formula & symmetry & case & method & remark & result & measured \\
\hline
Cd3Zn2Te5 & Imm2 & - & r²SCAN+D3(BJ)-ATM & - & formation energy per atom -0.53 eV/atom & - \\
Ag2HgGeSSe3 & Cm & +1% biaxial strain in the (001) plane, other dimensions held & r2SCAN & - & energy relative to the unstrained structure 1.613 meV per atom; mean in-plane stress (negative in compression) 0.991 GPa & - \\
Nb3Mo5 & Amm2 & - & LDA & - & calculated energy gap 0.00 eV & - \\
zinc-blende SiGe & - & under +2.4% shear between [001] and [110] & Tersoff (force field) & without LO-TO splitting & highest-frequency Γ mode without LO–TO splitting 452 cm⁻¹ & Si0.5Ge0.5 (diamond-type random alloy, Fd-3m): highest zone-centre phonon = 490 cm⁻¹ (film, 300 K, Raman scattering) \\
CdTa3B8 & P6/mmm & - & PBEsol & - & electronic DOS in a window of about ±0.4 eV centered on the Fermi energy 0.259 states/eV per atom & - \\
CdZnIn4O8 & R3m & -0.8% (0001) biaxial strain & PBEsol & - & cell volume per atom 13.1 Å³ per atom & - \\
Ga5AlP4As2 & P3m1 & -2% strain applied along the [11-20] axis & HSE06 & - & cell length a 3.910 angstrom; length of lattice vector c 19.54 angstrom; ρ 4.223 g/cm3; mean NN distance 2.340 angstrom; shortest Al–neighbor distance in the first coordination shell 2.389 angstrom; maximum first-shell Al–neighbour separation r_max 2.525 angstrom & - \\
Cd4MgZnSe5Te & Cm & -3% (001) biaxial strain & PET-OMat-S (machine-learned potential) & - & minimum optical phonon frequency ω_min at the Γ point (imaginary modes negative) 31.59 cm⁻¹ & - \\
Ti3Mn2Fe & P4/mmm & +1.5% (001) biaxial strain & PBEsol+SOC & - & net magnetization 0.20 Bohr magnetons per atom & - \\
CsRbHgGeSe4 & I222 & - & HSE06 & - & formation energy per atom -0.79 eV/atom & - \\
GaAlBAs3 & Imm2 & - & PBEsol+D3(BJ)-ATM & - & cell volume per atom 19.0 Å³ per atom & - \\
Al6ZrSn & Amm2 & - & PET-OMat-S (machine-learned potential) & without LO-TO splitting & highest-frequency Γ mode without LO–TO splitting 310 cm⁻¹ & - \\